DFT results

Calculations on FePdNi [#44] (-3% [010] uniaxial strain) with WC yield a magnetic moment of 1.25 μB/atom. With HSE06@PBE, we obtain for a two-dimensional crystal of Sb2Te2Se (in-plane strain: +1%, biaxial) a calculated band-gap energy of 1.23 eV. Calculations on WTiC [#33] (biaxial ε∥ = +0.75%, (001) plane) with DFT-PBE yield an a of 5.297 Å, a cell parameter along the b axis of 6.081 Å, a c lattice constant of 4.746 Å, a crystal density of 10.59 g cm⁻³, an average nearest-neighbor distance of 2.116 Å and a minimum distance from W to its nearest neighbors of 2.112 Å. With DFT-PBEsol, we obtain for Mn3Sn [P63/mmc] (-0.5% biaxial strain in the (0001) plane) a strain component in the direction normal to (0001) of 0.282 %. Calculations on Zn2STe [R3m] with TPSS yield a mean atomic volume of 24.0 A^3/atom. Calculations on CsCl-type IrAl with DFT (r2SCAN) yield a bulk modulus B of 254 GPa. When Ge (Fd-3m) is measured, the volume is 22.63 Å³/atom (diffraction). Calculations on germanium-IV with SevenNet-l3i5 (machine-learned potential) yield a mean atomic volume of 22.0 A^3/atom. Calculations on YGe2InTe5 [#156] (-3% biaxial strain in (0001), no Poisson relaxation) with rev-vdW-DF2 yield an average nearest-neighbor distance of 2.913 Å, a minimum distance from Te to its nearest neighbors of 2.838 Å and a d_max from Te to its first coordination shell of 3.170 Å. With LAK, we obtain for Cd5HgTe6 [#156] a calculated smallest valence-to-conduction band gap at the same k-point of 0.846 eV. Calculations on L12 MnPd3 [Pm-3m] with DFT (LDA) (remark: doubtful: it includes the strain energy of another functional's geometry) yield a heat of formation of -0.03 eV/atom. Calculations on wurtzite mercury(II) telluride [#186] (biaxial ε∥ = +2.4%, (11-20) plane) with SevenNet-l3i5 (machine-learned potential) yield an E_strain of 6.949 meV per atom and an average in-plane normal stress (+ tensile, − compressive) of 1.264 GPa. Measurements on ZnS (F-43m) find a band gap of 3.54 eV (β, 300 K). With PBE0@PBE, we obtain for zincblende zinc monosulfide [#216] a calculated band-gap energy of 3.90 eV. Calculations on Ge7Si9 [#6] with PBE0@PBE yield a calculated band-gap energy of 1.60 eV. With PBE+U, we obtain for Tl3Cr2SbO6 [#12] a mean atomic volume of 16.3 A^3/atom. With DFT (r2SCAN), we obtain for PbAl2TiO6 [#123] (in the PbAl2HfO6 lattice) (remark: doubtful) an effective mass of electrons of 1.24 mₑ. Calculations on a two-dimensional crystal of VCrCl6 (uniaxial strain of +1% in the sheet plane, transverse to the shortest primitive vector) with PET-OMat-S (machine-learned potential) yield an E_strain of 0.379 meV per atom and a uniaxial membrane stress (negative in compression) of 0.288 N/m.